Computed values

Task: estimate the r2SCAN result for Ba3Al3Si2 [P63/mmc].
Answer: G 31 GPa and modulus of elasticity in tension 75 GPa

Q: What does r2SCAN give for orthorhombic MoAlGe [No. 43]?
A: The blueshift of the highest-frequency Raman-active mode under 1% linear compression is 17.0 1/cm.

Q: What does r2SCAN give for tetragonal SmNi4P2 [No. 136]?
A: The formation enthalpy is -0.83 eV/atom.

Q: What does the Hubbard-I limit (on PBEsol, with multiplets scaled to measurement) give for Ba2NdSbO6 [R-3]?
A: The f-ion oxidation state (Hubbard-I) is 3 and the energy to transfer an electron from the valence band to the f shell (Hubbard-I) is 5.4 eV.